Computed values

antimony telluride, sheet by DFT-LDA → calculated VBM–CBM gap 0.59 eV
tetragonal WTaGeSi3 (space group P4mm) by PET-OMat-S (machine-learned potential) → cell volume per atom 14.6 Å3/atom
rhombohedral MgZnSe2 (space group R3m), under 1.5 GPa by DFT (PBEsol) → cell volume per atom 23.6 Å3/atom
orthorhombic CuTaS3 (space group Pnma), (001) biaxial strain, ε = -1% by DFT (PBEsol) (remark: doubtful: the gap is so narrow that the bands may be inverted) → CBM effective mass 0.70 m_0
cubic hafnium carbide (space group Fm-3m), in the unit cell of NbC by DFT (PBE) → ν (Hill average) 0.226, longitudinal sound velocity v_l (polycrystalline) 6.824 km s⁻¹, shear sound speed (polycrystalline) 4.061 km s⁻¹, θ_D from elastic constants 595.1 K [measured: unstrained HfC (NaCl type, Fm-3m): Debye temperature 552 K (from elastic constants); unstrained HfC (rock salt, Fm-3m): Poisson's ratio 0.17]
CuAu-ordered GaAlAs2 (space group P-4m2), (001) biaxial strain, ε = -1.5% by GW (G0W0 from LDA) → calculated VBM–CBM gap 1.38 eV
orthorhombic Ga2Al2P3As (space group Amm2) by SCAN → cell volume per atom 21.0 Å3/atom
rhombohedral Al2PAs (space group R3m) by GFN1-xTB (tight binding) → c44 29.38 GPa, ν (Hill average) 0.290, Vickers hardness predicted by an empirical model 5.069 GPa, longitudinal sound velocity v_l (polycrystalline) 6.056 km s⁻¹, shear sound speed (polycrystalline) 3.294 km s⁻¹, θ_D from elastic constants 393.8 K
tetragonal HfZrSi2O8 (space group I-4m2), (110) biaxial strain, ε = +1% by PET-OMat-S (machine-learned potential) → cell volume per atom 11.2 Å3/atom
rhombohedral CoNiSi4 (space group R-3m), +1.5% strain applied along the [11-20] axis by MACE-MPA-0 (machine-learned potential) → strain energy 1.702 meV per atom, uniaxial stress (+ tensile, − compressive) 2.757 GPa
rutile-type ZrO2 (space group P42/mnm) by DFT (PBEsol) (remark: without LO-TO splitting) → maximum zone-center phonon frequency (no LO-TO splitting) 769 cm⁻¹ [measured: ZrO2 (monoclinic, P21/c): highest zone-centre phonon 757 cm⁻¹ (highest Raman-active mode, Raman spectroscopy)]
tetragonal SrBaZr2O6 (space group I-42m) by DFT-LDA → calculated VBM–CBM gap 3.37 eV
Cd2ZnS3 (space group C2), +2% biaxial strain in the (001) plane, other dimensions held by DFT (PBE) → hole eff. mass (directional harmonic avg.) 0.318 m_0
trigonal InGaN2 (space group P3m1), (0001) biaxial strain, ε = +4.5% by DFT (PBEsol) → strain energy 44.98 meV per atom, average in-plane normal stress (+ tensile, − compressive) 11.30 GPa
trigonal AgInOS (space group P3m1), under 1 GPa by DFT (PBE) → relative change in volume ΔV/V_0 -1.477 %
LiSi (space group Fd-3m) by SevenNet-l3i5 (machine-learned potential) → formation energy from the elements 0.09 eV/atom [measured: LiSi (I41/a): formation enthalpy -37 kJ/mol (at 298 K, from hydrogen sorption equilibria)]
Nb3AsP2 (space group Cm), Cm order with 25% unlike pairs by LAK (remark: doubtful: it includes the strain energy of another functional's geometry) → relative energy taking the Cm atomic ordering with 42% unlike-species pairs as zero -4.424 meV per atom
hexagonal InGaSe2 (space group P-6m2) by PBE+D4 → isotropic shear modulus μ (Hill approximation) 15.88 GPa, aggregate Young's modulus Y (VRH) 39.57 GPa, c11 78.52 GPa, c12 23.71 GPa, c13 16.34 GPa
Al5P4As (space group I-4) by HSE06@PBE → calculated direct gap E_g,dir 2.681 eV
Heusler MnNi2Ge (space group Fm-3m), under 7.5 GPa by DFT-LDA → magnetization M 0.90 μB per atom
B1 indium arsenide by RPBE → cell volume per atom 24.3 Å3/atom [measured: InAs (F-43m): volume 27.79 Å³/atom (diffraction)]
trigonal GaAlNP (space group P3m1), +3% strain applied along the [0001] axis by DFT-LDA → lowest zone-center optical phonon frequency (negative if imaginary) 123.1 cm⁻¹
cubic palladium (space group Fm-3m) by SevenNet-l3i5 (machine-learned potential) → cell volume per atom 15.5 Å3/atom [measured: volume 14.71 Å³/atom (diffraction)]
orthorhombic Ga2AlAs3 (space group Imm2), (001) biaxial strain, ε_∥ = +1.6%, ε_⊥ = 0 by GFN1-xTB (tight binding) (remark: without LO-TO splitting) → maximum zone-center phonon frequency (no LO-TO splitting) 306 cm⁻¹